Simulation summary

Compound, Symmetry, System, Theory, Remark, Result, expt.
Ga4Se4TeS, Imm2, 1 + 1 superlattice, r²SCAN, -, mean S–neighbor distance (2 nearest neighbors) 2.237 Å, -
MoPt2Co, Cmcm, -, r²SCAN, -, electronic DOS in a window of about ±0.4 eV centered on the Fermi energy 0.905 states/eV per atom; spin polarisation near the Fermi level -10.36 %; max. atomic spin moment ms 1.723 Bohr magnetons, -
Zn2Cd2S2SeTe, C2, 1 + 1 superlattice, SevenNet-0 (machine-learned potential), -, isotropic shear modulus μ (Hill approximation) 15.06 GPa; aggregate Young's modulus Y (VRH) 41.02 GPa; frequency of the highest optical mode at Γ in the computed cell 243.2 1/cm; Poisson's ratio (Voigt–Reuss–Hill average) 0.362; polycrystalline longitudinal elastic wave velocity vl 3.742 km s⁻¹; aggregate shear-wave velocity VS 1.740 km s⁻¹, -
CrMoCN, P-3m1, -, r2SCAN-L, -, electronic DOS in a window of about ±0.4 eV centered on the Fermi energy 0.409 states/eV per atom, -
Hf2Ti2Fe3Ir, P4mm, 2 + 2 superlattice, PBEsol, doubtful, electronic DOS in a window of about ±0.4 eV centered on the Fermi energy 0.691 states/eV per atom, -
CuIrAl4, Pmmn, 2 + 2 superlattice, MS2, -, electronic DOS in a window of about ±0.4 eV centered on the Fermi energy 0.400 states/eV per atom, -
FePtNi, P-6m2, -, EAM (force field), -, stiffness matrix element C44 23.83 GPa; frequency of the highest optical mode at Γ in the computed cell 306.2 1/cm; Poisson's ratio (Voigt–Reuss–Hill average) 0.382; polycrystalline longitudinal elastic wave velocity vl 4.474 km s⁻¹; aggregate shear-wave velocity VS 1.952 km s⁻¹; Debye temperature (elastic) 288.9 K, -
VCoSiGe, Pmm2, 1 + 1 superlattice, r²SCAN, -, D_calc 6.832 g cm⁻³; average nearest-neighbour interatomic distance 2.414 Å; a 3.568 Å; b-axis length 3.569 Å; c 8.040 Å; mean Ge–neighbor distance (4 nearest neighbors) 2.425 Å, -
4H-silicon carbide, -, -, GFN1-xTB (tight binding), -, atomic volume 11.3 Å³ per atom, SiC (R3m): volume = 10.35 Å³/atom (diffraction)
MgAuB4, P6/mmm, 2 + 2 superlattice, AM05, -, electronic DOS in a window of about ±0.4 eV centered on the Fermi energy 0.285 states/eV per atom, -
Ir2CoNi, I-4m2, -, PET-OMat-S (machine-learned potential), -, E_form -0.01 eV atom⁻¹, -
Zn4S2SeTe, I-4, -, HSE06, -, E_form -0.81 eV atom⁻¹, -
HfRuSi, P-6m2, -, MACE-MPA-0 (machine-learned potential), -, B0 162 GPa, -
MgCu2SnTe4, P-42m, -, r²SCAN, -, a 6.218 Å; c 6.198 Å; D_calc 5.408 g cm⁻³; average nearest-neighbour interatomic distance 2.641 Å; mean Cu–neighbor distance (4 nearest neighbors) 2.587 Å, -
A15 V3Pd, -, -, GAM, -, theoretical energy gap 0.00 eV, "band gap = 0 eV (A15, a metal, no gap)"
BaZrAs2, P6_3/mmc, -, HSE06, doubtful: it includes the strain energy of another functional's geometry, E_form -1.30 eV atom⁻¹, -
Ca2Sn4Se3S3, P2/c, 2 + 2 superlattice, HSE06, -, mean Se–neighbor distance (6 nearest neighbors) 2.990 Å; mean S–neighbor distance (6 nearest neighbors) 2.927 Å, -
TlAgSe, P4/nmm, -, WC, -, median optical transition energy E_med 2.280 eV, -
NbVRu3Ge2, R3m, 2 + 2 superlattice, PET-OMat-S (machine-learned potential), -, atomic volume 15.5 Å³ per atom, -
CuCo2Sn, P4/mmm, -, SevenNet-l3i5 (machine-learned potential), -, stiffness matrix element C44 88.32 GPa; frequency of the highest optical mode at Γ in the computed cell 255.9 1/cm; Poisson's ratio (Voigt–Reuss–Hill average) 0.334; polycrystalline longitudinal elastic wave velocity vl 4.987 km s⁻¹; aggregate shear-wave velocity VS 2.487 km s⁻¹; Debye temperature (elastic) 350.0 K, -
ordered Ta0.5Nb0.5B2, P6/mmm, 2 + 2 superlattice, HSE06, -, B0 317 GPa, -
PdAu, Pm-3m, 1 + 1 superlattice, EAM (force field), -, atomic volume 16.1 Å³ per atom, -
Sc2AlGaN4, Pm, 2 + 2 superlattice, HSE06, -, strong optical absorption onset E_onset at 10 μm⁻¹ 4.806 eV; reflectance at 589 nm 17.82 %; refractive index n (λ = 589 nm) 2.461; extinction coefficient k at 589 nm 0.000; refractive index n (λ = 193 nm) 3.240; extinction coefficient k at 193 nm 1.687, -
BaAu2AlGa, Pmm2, 1 + 1 superlattice, r²SCAN, doubtful: two programs disagree under PBEsol, reflectance at 589 nm 64.25 %; refractive index n (λ = 589 nm) 2.510; extinction coefficient k at 193 nm 1.849, -